Simulation summary

ordered Cd0.2Hg0.8S (No. 44); DFT-r2SCAN; density: 6.860 g/cm^3; mean distance to the closest neighbouring atom: 2.561 Å; a-axis lattice constant: 4.195 Å; lattice parameter b: 20.95 Å; unit-cell parameter c: 5.921 Å; average distance from the S site to its 4 nearest neighbors: 2.566 Å
LiYCu4 (F-43m); MACE-MPA-0 (machine-learned potential); G_Hill: 30.93 GPa; Young's modulus (Voigt–Reuss–Hill average): 81.31 GPa; stiffness matrix element C11: 107.0 GPa; stiffness matrix element C12: 56.12 GPa; stiffness matrix element C44: 35.23 GPa; ν_VRH: 0.315
Sc3BSn (No. 221), [111] axis strained uniaxially by +2%; DFT (LDA); elastic strain energy: 3.654 meV/atom; applied uniaxial stress (σ > 0 for tension): 3.110 GPa
Ag3In2Sn (No. 123), [100] axis strained uniaxially by +0.75%; DFT-PBEsol; near-Fermi-level density of states (DOS, window half-width ≈ 0.2 eV): 0.378 states/eV per atom; elastic strain energy: 0.066 meV/atom; applied uniaxial stress (σ > 0 for tension): 0.345 GPa
RuO4 (C2/c), at 6 GPa; HSE06@PBE; computed smallest direct gap: 3.498 eV
BaHfZn2 (No. 123), [110] axis strained uniaxially by -2%; DFT-PBE; mean atomic volume: 24 A^3/atom
LuSbBi (No. 5); DFT-PBE; near-Fermi-level density of states (DOS, window half-width ≈ 0.4 eV): 0.379 states/eV per atom
HfMoSi (No. 62); AM05; mean atomic volume: 16 A^3/atom
Cd6S5Te (No. 156); revPBE; ΔEf: -0.6 eV/atom
FeAsI (Pmn21); DFT-PBEsol; a-axis lattice constant: 3.652 Å; lattice parameter b: 5.151 Å; unit-cell parameter c: 5.972 Å; density: 7.617 g/cm^3; mean distance to the closest neighbouring atom: 2.405 Å
TiVO4 (No. 47); DFT-PBE; mean atomic volume: 10 A^3/atom
LaLuIn2O6 (R32); HSE03; computed bandgap: 4.0 eV
InGaAsSb (P3m1); DFT-PBEsol; mean atomic volume: 28 A^3/atom
GaAl2BAs4 (Cm), +1.6% uniaxial strain along [100]; GFN1-xTB (tight binding); mean atomic volume: 20 A^3/atom
Sc2PBr2Cl (No. 47), biaxial ε∥ = -1%, (010) plane; DFT-PBE; near-Fermi-level density of states (DOS, window half-width ≈ 0.2 eV): 0.332 states/eV per atom; elastic strain energy: 2.563 meV/atom; half-trace of the in-plane stress tensor (compression negative): -1.605 GPa
LiZnN (P21/c); SevenNet-l3i5+D3(BJ) (machine-learned potential); ΔEf: -0.3 eV/atom; vs measured: LiZnN (F-43m): formation enthalpy -137 kJ/mol (powder, high-temperature oxide melt drop solution calorimetry)
ordered LiTa0.5Nb0.5O3 (No. 5), under biaxial strain of +1% in the (100) plane, other dimensions fixed; DFT-PBEsol (remark: doubtful); me*: 2.38 m_e
InAlO3 (No. 161), fixed GaAlO3 cell; DFT-PBEsol (remark: without LO-TO splitting); highest Γ-point phonon frequency: 809 cm-1
double perovskite Cs2AgInBr6; DFT-PBE (remark: without LO-TO splitting); highest Γ-point phonon frequency: 154 cm-1
LiMg5O3F5 (No. 160); DFT-PBEsol (remark: doubtful); harmonic mean of the directional hole effective masses: 1.601 m_e
As2Se3, sheet, -2.4% uniaxial strain along a shortest lattice vector; WC; computed bandgap: 0.9 eV
TaNb3N4 (Pmmm); DFT-PBEsol; mean atomic volume: 10 A^3/atom
ordered NbAs0.5P0.5 (No. 44), [100] axis strained uniaxially by -0.5%; DFT-PBE; computed bandgap: 0.0 eV
ordered In0.5Al0.5As0.5Sb0.5 (No. 160); PBE+D3; computed bandgap: 0.0 eV
NbSb2 (No. 12), biaxial ε∥ = -3.6%, (010) plane; DFT-PBE; near-Fermi-level density of states (DOS, window half-width ≈ 0.2 eV): 0.205 states/eV per atom; elastic strain energy: 42.42 meV/atom; half-trace of the in-plane stress tensor (compression negative): -8.377 GPa
BiI (F-43m); DFT (LDA); near-Fermi-level density of states (DOS, window half-width ≈ 0.2 eV): 1.188 states/eV per atom; average electron speed at the Fermi level: 3.741 10⁵ m/s; total energy with respect to the C2/m structure: 907.2 meV/atom
PbRuO3 (No. 221), at p = 10 GPa; LDA (VWN); computed bandgap: 0.0 eV
Si6GeC5 (No. 157); PBE0@PBE; computed smallest direct gap: 2.931 eV
Cu2ZrP2 (No. 164), [0001] axis strained uniaxially by -2.4%; DFT-PBEsol; a-axis lattice constant: 3.797 Å; unit-cell parameter c: 5.938 Å; density: 6.276 g/cm^3; mean distance to the closest neighbouring atom: 2.349 Å; shortest Cu–neighbor distance in the first coordination shell: 2.271 Å; distance from Cu to its farthest first-shell neighbor: 2.338 Å
CoNiGeSi (No. 4); optB86b-vdW; near-Fermi-level density of states (DOS, window half-width ≈ 0.2 eV): 0.469 states/eV per atom
AuCu2I3 (No. 156); PBE+D4; computed bandgap: 0.5 eV
Ag5CuSn2 (No. 25), biaxial ε∥ = -3%, (010) plane; vdW-DF-cx; mean atomic volume: 17 A^3/atom